{"formula": "rhombohedral O16Sr2Zr7", "sg": "No. 148", "xc": "HSE06 hybrid DFT", "HSE06 lattice thermal conductivity in the a direction at 300 K from the phonon BTE [W/mK]": 5.43, "phononic thermal conductivity κph parallel to the crystallographic b axis at 300 K from the BTE at the HSE06 level [W/mK]": 5.43, "lattice thermal cond. κ_latt ∥ c (T = 300 K, HSE06, Boltzmann eq.) [W/mK]": 6.40, "κ-weighted median phonon MFP (HSE06, BTE, 300 K) [nm]": 36.1, "orientation-averaged phonon thermal conductivity at 300 K excluding phonon-isotope scattering (BTE with the HSE06 hybrid functional) [W/mK]": 5.77, "fraction of the scattering of heat-carrying phonons arising from four-phonon (4ph) processes in an HSE06 Boltzmann transport calculation at 300 K [%]": 3.8}
{"formula": "InNTi2 MAX phase", "xc": "r2SCAN with the coupling to phonons", "γ (r2SCAN) [mJ/(mol K²)]": 7.31}
{"formula": "spinel CoCr2O4", "sg": "Fd-3m", "expt.": "saturation moment per atom 0.0257 μB (spinel, 4 K)", "xc": "r2SCAN meta-GGA", "magnetic moment per atom [μ_B/atom]": 0.43}
{"formula": "tetragonal In3N2Sc7 (001) surface", "sg": "No. 139", "xc": "r2SCAN meta-GGA", "workfunction [eV]": 3.62}
{"formula": "orthorhombic O5Y2Zr", "sg": "No. 36", "xc": "HSE06 hybrid DFT", "calculated VBM–CBM gap [eV]": 6.16}
{"formula": "monoclinic In6Se7 (102) surface", "sg": "No. 11", "xc": "r2SCAN+rVV10", "E_surf [J m⁻²]": 0.43}
{"formula": "cubic AsCu3", "sg": "No. 221", "xc": "G0W0@r2SCAN", "excited-electron lifetime at 2 eV from one-shot GW [fs]": 17.6, "G0W0 electron inelastic scattering length at 2 eV [nm]": 17.0, "G0W0 electron inelastic scattering length at 5 eV [nm]": 3.9, "G0W0 hole lifetime at 2 eV [fs]": 15.3, "G0W0 hole inelastic mean free path at 2 eV [nm]": 1.8}
{"formula": "zircon-type O4VY", "expt.": "thermal conductivity 9.5 W/(m K) (single crystal, along c, undoped, approximate literature average)", "xc": "Boltzmann equation in the hybrid HSE06", "HSE06 BTE fraction of phonon thermal conductivity arising from intermode tunneling at 300 K [%]": 5.00, "ratio of κL along the most conductive direction to that along the least conductive at 300 K (Boltzmann transport, HSE06)": 1.48, "min. principal κL (300 K, BTE, HSE06) [W/mK]": 7.68, "HSE06 mean relative line width of the phonon modes at 300 K from the Peierls-Boltzmann equation [%]": 1.90, "average lattice thermal conductivity at 300 K (HSE06) [W/mK]": 8.91}
{"formula": "Ca4Al6O12S", "sg": "I-43m", "xc": "Boltzmann equation in r2SCAN", "mean relative phonon linewidth at 300 K (BTE, r2SCAN) [%]": 1.83}
{"formula": "tetragonal AlFeO3PSr2", "sg": "No. 129", "xc": "r2SCAN meta-GGA", "volume per atom [Å3/atom]": 14.2}
{"formula": "monoclinic LaO4P", "sg": "No. 14", "expt.": "shear modulus 53 GPa (monazite), Young's modulus 151 GPa (polycrystal)", "xc": "r2SCAN meta-GGA", "G [GPa]": 54, "E-modulus [GPa]": 139}
{"formula": "orthorhombic BaBiPd2", "sg": "No. 59", "xc": "r2SCAN meta-GGA", "D_calc [g/cm³]": 8.56, "formation energy ΔEcp relative to the most competing phases [meV atom⁻¹]": 5, "DOS at the Fermi level [per eV per atom]": 0.48}